Simulation summary

Zn4Cd2Sc8AlMg (P2/m) by r²SCAN → formation enthalpy -0.3 eV/atom
GaY (Cmcm) by MACE-MPA-0 (machine-learned potential) → formation enthalpy -0.7 eV/atom; vs measured: formation enthalpy -140 kJ/mol (powder, high-temperature direct synthesis calorimetry)
Sb6TeO12 (R-3) by r²SCAN → formation enthalpy -1.4 eV/atom
CuMo (Pmma) by SCAN (remark: doubtful: it includes the strain energy of another functional's geometry) → formation enthalpy 0.3 eV/atom
Cd6K3Rb3AsP5 (P31m) by r²SCAN+D4 (remark: doubtful: it includes the strain energy of another functional's geometry) → formation enthalpy -0.4 eV/atom
AgZn2GaO4 (Ama2) by r²SCAN → formation enthalpy -1.4 eV/atom
YbLiTe2 (Imma) by PET-OMat-S (machine-learned potential) → formation enthalpy -1.2 eV/atom
Al4GaN2Sb3 (R3m) by mBEEF (remark: doubtful: it includes the strain energy of another functional's geometry) → formation enthalpy 0.0 eV/atom
PdMnO4 (C2/m) by rev-vdW-DF2 → formation enthalpy -1.1 eV/atom
PtCoFe9Mn (I4/mmm), I4/mmm site ordering, fraction of unlike pairs = 100% by r²SCAN → formation enthalpy -0.1 eV/atom
GaAl4Sb5 (I-4m2) by SCAN → formation enthalpy -0.2 eV/atom
Hf2ZrMoN2 (Amm2) by HSE → formation enthalpy -1.0 eV/atom
In3AuSb2Te2 (P-4m2) by PET-MAD-S 1.6 (machine-learned potential) → formation enthalpy -0.3 eV/atom
Zn2CdMgTe4 (P3m1) by PET-OMat-S (machine-learned potential) → formation enthalpy -0.6 eV/atom
C3H5AuClN (P2_1/m) by r²SCAN+D3(BJ) → formation enthalpy -0.1 eV/atom
Cs2O8IBr (I-4m2) by MACE-MPA-0+D3(BJ) (machine-learned potential) → formation enthalpy -0.9 eV/atom